DFT results

Zn7S4Se3 (space group R3, rhombohedral), P substitutional on Se (PSe), 1 in 6; DFT (r2SCAN); a 10.24 angstrom; c 9.543 angstrom; average of the 4 shortest interatomic distances from the doping site 2.306 angstrom; change in cell volume per atom -0.956 %
ZrTe2 (space group P63mc, hexagonal), As substitutional on Te (AsTe) (site 2 of 2), 1 in 16; r2SCAN+D3(BJ); a 3.971 angstrom; c 13.54 angstrom; average of the 3 shortest interatomic distances from the doping site 2.639 angstrom; change in cell volume per atom -2.102 %
Zr7P4 (space group P-1), As substituting for P (site 4 of 4), 1 in 16; DFT (r2SCAN); a 3.633 angstrom; length of lattice vector b 8.143 angstrom; c 14.84 angstrom; average of the 8 shortest interatomic distances from the doping site 2.798 angstrom; change in cell volume per atom 0.439 %
Ag2PdSc3 (space group P4/mmm, tetragonal); DFT (r2SCAN); a 3.365 angstrom; c 10.18 angstrom; density 6.586 g/cm^3; avg. NN distance r_NN 2.909 angstrom; shortest interatomic contact 2.869 angstrom
Co2CuTe4 (space group I41/amd, tetragonal); DFT (r2SCAN); a 7.568 angstrom; c 10.70 angstrom
ScMgSe2 (space group P-3m1, trigonal); DFT (r2SCAN); a 3.859 angstrom; c 19.03 angstrom
BaS2 (space group C2/c, monoclinic); DFT-PBEsol; a 9.106 angstrom; length of lattice vector b 4.720 angstrom; c 8.980 angstrom; density 3.914 g/cm^3; avg. NN distance r_NN 2.455 angstrom; β angle of the conventional unit cell 117.6 °; vs measured: a = 9.299, b = 4.736, c = 8.993 Å (diffraction, on the paper's own axes), density = 3.84 g/cm³ (YbS2 type, single crystal, X-ray density, X-ray diffraction)
CrTa8 (space group I4/mmm, tetragonal); DFT (r2SCAN); a 9.801 angstrom; c 3.250 angstrom; density 15.95 g/cm^3; avg. NN distance r_NN 2.778 angstrom; shortest interatomic contact 2.740 angstrom
Sc4Mg5Ca (space group P4/mmm, tetragonal), La substitutional on Sc (LaSc) (next to 8 Mg and 6 Sc), 1 in 16; DFT (r2SCAN); a 3.666 angstrom; c 18.71 angstrom; average of the 14 shortest interatomic distances from the doping site 3.438 angstrom; change in cell volume per atom 1.637 %
Sn3Ge2Si2 (space group P1); DFT (r2SCAN); a 4.231 angstrom; length of lattice vector b 9.462 angstrom; c 10.36 angstrom
normal spinel Al2MgO4, Fe substitutional on Al (FeAl), 1 in 16; DFT (r2SCAN); a 8.101 angstrom; average of the 6 shortest interatomic distances from the doping site 2.014 angstrom; change in cell volume per atom 0.870 %
Ca3Ir2Ge4 (space group C2/m), Fe substituting for Ir, 1 in 8; DFT-PBEsol; a 10.87 angstrom; length of lattice vector b 4.284 angstrom; c 8.111 angstrom; average of the 4 shortest interatomic distances from the doping site 2.335 angstrom; change in cell volume per atom -0.625 %
PdZrSi (space group P31m, trigonal), Al substitutional on Si (AlSi) (next to 6 Pd and 3 Zr), 1 in 9; DFT (r2SCAN); a 6.643 angstrom; c 3.902 angstrom; average of the 9 shortest interatomic distances from the doping site 2.665 angstrom; change in cell volume per atom 0.557 %
Sn3Ge2Si7 (space group Pm); DFT (r2SCAN); a 7.078 angstrom; length of lattice vector b 4.068 angstrom; c 9.912 angstrom
full-Heusler GaMnCo2, Cr substitutional on Mn (CrMn), 1 in 8; DFT-PBEsol; a 5.635 angstrom; average of the 8 shortest interatomic distances from the doping site 2.422 angstrom; change in cell volume per atom 0.103 %
TiPd2 (space group I4mm); DFT (r2SCAN); a 9.743 angstrom; c 8.662 angstrom